According to MACE-MPA-0 (machine-learned potential), In4AuNi3 (Im-3m) (remark: without LO-TO splitting) has a maximum zone-center phonon frequency (no LO-TO splitting) of 184 cm⁻¹.

According to PBEsol, Al4ScP3Se3 (Pmm2) (remark: without LO-TO splitting) has a maximum zone-center phonon frequency (no LO-TO splitting) of 429 cm⁻¹.

At the PBEsol level, AgNaY2Sr2Se6 (Amm2) (remark: without LO-TO splitting) shows a maximum zone-center phonon frequency (no LO-TO splitting) of 279 cm⁻¹.

According to PET-OMAD-S (machine-learned potential), ordered Si2.5Ge0.5C2 (Cm) (remark: without LO-TO splitting) has a maximum zone-center phonon frequency (no LO-TO splitting) of 807 cm⁻¹.

According to PET-MAD-S 1.6+D3(BJ) (machine-learned potential), Cd4Hg3S6Se (R3m) (at 1 GPa) (remark: without LO-TO splitting) has a maximum zone-center phonon frequency (no LO-TO splitting) of 305 cm⁻¹.

At the PBEsol level, Al2Cu2Te3S (C2) (remark: without LO-TO splitting) shows a maximum zone-center phonon frequency (no LO-TO splitting) of 383 cm⁻¹.

According to PBEsol, Ga2Se3 (I41md) (-1.2% biaxial strain in the (001) plane) (remark: without LO-TO splitting) has a maximum zone-center phonon frequency (no LO-TO splitting) of 305 cm⁻¹.

At the PBEsol level, lanthanum yttrium sulfide (Cmcm) (remark: without LO-TO splitting) shows a maximum zone-center phonon frequency (no LO-TO splitting) of 342 cm⁻¹.

According to PET-OMAD-S (machine-learned potential), Ca2CdO3 (P-3m1) (remark: without LO-TO splitting) has a maximum zone-center phonon frequency (no LO-TO splitting) of 482 cm⁻¹.

At the vdW-DF2 level, GeIBr (C2/m) (remark: without LO-TO splitting) shows a maximum zone-center phonon frequency (no LO-TO splitting) of 163 cm⁻¹.

At the BEEF-vdW level, CsSrH2F (P4/mmm) (at 0.5 GPa) (remark: without LO-TO splitting) shows a maximum zone-center phonon frequency (no LO-TO splitting) of 986 cm⁻¹.

According to r²SCAN, thallous tungstate (I-42m) (remark: without LO-TO splitting) has a maximum zone-center phonon frequency (no LO-TO splitting) of 925 cm⁻¹.

According to PBEsol, Cd7Se6Te (R3m) (remark: without LO-TO splitting) has a maximum zone-center phonon frequency (no LO-TO splitting) of 195 cm⁻¹.

According to r²SCAN, MgRbSbCl6 (P312) (remark: without LO-TO splitting) has a maximum zone-center phonon frequency (no LO-TO splitting) of 292 cm⁻¹.

At the PBEsol level, NbK3SeTe3 (R3m) (remark: without LO-TO splitting) shows a maximum zone-center phonon frequency (no LO-TO splitting) of 312 cm⁻¹.

According to GAM, GaIrS (Pmn21) (remark: without LO-TO splitting) has a maximum zone-center phonon frequency (no LO-TO splitting) of 391 cm⁻¹.

According to r2SCAN+D3(BJ)-ATM, ZnCdMgS3 (Cm) (remark: without LO-TO splitting) has a maximum zone-center phonon frequency (no LO-TO splitting) of 359 cm⁻¹.

At the HISS level, Ba2SeH2 (I4/mmm) (biaxially strained by -0.5% in the (100) plane) (remark: without LO-TO splitting) shows a maximum zone-center phonon frequency (no LO-TO splitting) of 889 cm⁻¹.

At the GFN1-xTB (tight binding) level, HgPb4Se3Te2 (R3m) (remark: without LO-TO splitting) shows a maximum zone-center phonon frequency (no LO-TO splitting) of 194 cm⁻¹.

At the PBEsol level, RhCuTe4 (P2/m) (remark: without LO-TO splitting) shows a maximum zone-center phonon frequency (no LO-TO splitting) of 213 cm⁻¹.

At the PET-OMat-S (machine-learned potential) level, Sn2CuPd2 (P-3m1) (remark: without LO-TO splitting) shows a maximum zone-center phonon frequency (no LO-TO splitting) of 173 cm⁻¹.

According to PET-OMAD-S (machine-learned potential), Y2C electride (R-3m) (+1.6% biaxial strain in the (0001) plane) (remark: without LO-TO splitting) has a maximum zone-center phonon frequency (no LO-TO splitting) of 392 cm⁻¹.

According to GFN1-xTB (tight binding), Ti5NbN6 (P-3m1) (remark: without LO-TO splitting) has a maximum zone-center phonon frequency (no LO-TO splitting) of 468 cm⁻¹.

According to PBEsol, Sc3LaS4 (Pm-3m) ((001) biaxial strain, ε_∥ = +1.5%, ε_⊥ = 0) (remark: without LO-TO splitting) has a maximum zone-center phonon frequency (no LO-TO splitting) of 385 cm⁻¹.

According to PBEsol, SnNi2Hf2 (Cmmm) (remark: without LO-TO splitting) has a maximum zone-center phonon frequency (no LO-TO splitting) of 265 cm⁻¹.

At the PET-OMat-S (machine-learned potential) level, WRuCoPt (Pmmm) (on the lattice of WRuCoNi) (remark: without LO-TO splitting) shows a maximum zone-center phonon frequency (no LO-TO splitting) of 266 cm⁻¹.

According to r2SCAN+D3(BJ), IrLiS2 (R-3m) (remark: without LO-TO splitting) has a maximum zone-center phonon frequency (no LO-TO splitting) of 348 cm⁻¹.

According to r²SCAN, FeRh2Hf (P4/mmm) (remark: not the ground state; without LO-TO splitting) has a maximum zone-center phonon frequency (no LO-TO splitting) of 225 cm⁻¹.

According to HSE06, rutile tin(IV) oxide ([110] axis strained by +1.6%, remaining dimensions unchanged) (remark: without LO-TO splitting) has a maximum zone-center phonon frequency (no LO-TO splitting) of 759 cm⁻¹. Measurements on unstrained SnO2 (rutile, P42/mnm) find a highest zone-centre phonon of 779.2 cm⁻¹ (powder, Raman).

According to PET-OMat-S (machine-learned potential), ScTiNi4Al2 (P4/mmm) (remark: without LO-TO splitting) has a maximum zone-center phonon frequency (no LO-TO splitting) of 341 cm⁻¹.

At the PBEsol level, Al7P2N3Sb2 (R3m) (remark: without LO-TO splitting) shows a maximum zone-center phonon frequency (no LO-TO splitting) of 740 cm⁻¹.

At the PBEsol level, ScBa2O3 (Immm) ([001] axis strained by +1.5%, remaining dimensions unchanged) (remark: without LO-TO splitting) shows a maximum zone-center phonon frequency (no LO-TO splitting) of 444 cm⁻¹.